Computed values

1. Ca3P2F4 (space group Pmm2): r²SCAN shear modulus 34 GPa, tensile modulus 88 GPa
2. BaSrSbI (space group R3m), gap: HSE06, wavelength: 193, period: 100, width: 30, height: 150: r²SCAN with the gap of HSE06, with independent particles film refractive index at 193 nm 1.55, extinction coefficient k of the film at 193 nm 1.30
3. cubic Laves phase LuCo2 (space group Fd-3m): r²SCAN mean atomic volume 14.6 A^3/atom; vs lab value: volume 15.06 Å³/atom (diffraction)
4. Mg5Re2H12 (space group R-3m): Meep, on r²SCAN with the gap of HSE06 flat-lens zone efficiency η under 633 nm illumination 50 %
5. MgFeV4O12 (space group C2/c): r²SCAN+U (remark: the magnetic order is undecided) magnetic moment per atom 0.00 μB per atom
6. SrHg4Cd (space group P-6): r²SCAN shear modulus 7 GPa, tensile modulus 20 GPa
7. Sr2CeO4 (space group Pbam): r²SCAN incompressibility 104 GPa
8. CsZnAlAs2 (space group I-4m2): r²SCAN ΔE_f -0.64 eV/atom
9. NaPb2ReO6 (space group Pa-3), (111) surface: r²SCAN (remark: perhaps lowered by a distortion) surface energy γ 0.35 J/m²
10. Li3ScTi4Co2Ni3Ge5 (space group P1): r²SCAN+rVV10 shear modulus 94 GPa, tensile modulus 232 GPa
11. CaPbSe2 (space group R-3m): r²SCAN+rVV10 mean atomic volume 27.6 A^3/atom
12. CdAu2SiS4 (space group P-4): r²SCAN density ρ 4.66 g cm⁻³, energy above the convex hull of competing phases 85 meV per atom, crystal binding energy relative to isolated atoms 3.50 eV/atom